DFT results

trigonal Ca₂BaTe₃ (P-3m1, no. 164), constrained to the Ca₂PbTe₃ lattice; DD-r2SCANH; calculated smallest direct gap 3.227 eV
Ga4NP2As (Pmm2); B3LYP; calculated smallest direct gap 1.409 eV
antifluorite Li₂O, under uniaxial strain of +1.5% in the [111] direction; HSE06@PBE; calculated smallest direct gap 7.009 eV
rock-salt SrSe (Fm-3m); DFT-PBEsol; calculated smallest direct gap 2.627 eV [lab value: smallest direct gap 4.47 eV (NaCl type, single crystal, 2 K, direct gap at X point)]
rhombohedral ZnSiN₂ (R-3m, no. 166), uniaxially strained by +1.5% along [0001], zero transverse strain; GLLB-SC; calculated smallest direct gap 4.417 eV
tetragonal GaAlPBi (P-4m2, no. 115); PBE0-1/3; calculated smallest direct gap 1.397 eV
tetragonal PbTiO3 (P4mm), +1.5% uniaxial strain along [110], other dimensions held; DFT-HSE06; calculated smallest direct gap 3.837 eV
rhombohedral BeZn₃S₄ (R3m, no. 160), under uniaxial strain of +2.4% in the [1-100] direction; DFT-HSE06; calculated smallest direct gap 3.720 eV
orthorhombic Sr₂GeO₄ (Ama2, no. 40), -1% equibiaxial strain in (010); rev-vdW-DF2; calculated smallest direct gap 3.285 eV
orthorhombic KNa₂ZnH₅ (Immm, no. 71), -1% equibiaxial strain in (001); DFT-HSE06; calculated smallest direct gap 2.942 eV
rhombohedral ZrSn₂S₆ (R-3, no. 148); RS-DDH; calculated smallest direct gap 1.817 eV
beta-As2Te3 (R-3m), -1.6% biaxial strain in the (0001) plane; HISS; calculated smallest direct gap 0.738 eV [lab value: unstrained As2Te3 (monoclinic, C2/m): band gap 1.0 eV (0 K)]
cubic As₄SiS₈ (F-43m, no. 216); DFT-HSE06; calculated smallest direct gap 2.351 eV
triclinic AgCuCdSnSeS₃ (P1, no. 1), (010)-plane biaxial strain: +3%, cell clamped out of plane; HISS; calculated smallest direct gap 1.607 eV; energy relative to the unstrained cell 16.63 meV/atom; mean in-plane stress, positive in tension 3.514 GPa
monoclinic ScAgS₂ (C2, no. 5); DFT-HSE06; calculated smallest direct gap 2.845 eV
delafossite CuGaO₂ (R-3m, no. 166); mBJ; calculated smallest direct gap 2.586 eV [lab value: CuGaO2 (Pna21): band gap 1.47 eV (powder, diffuse reflectance absorption edge)]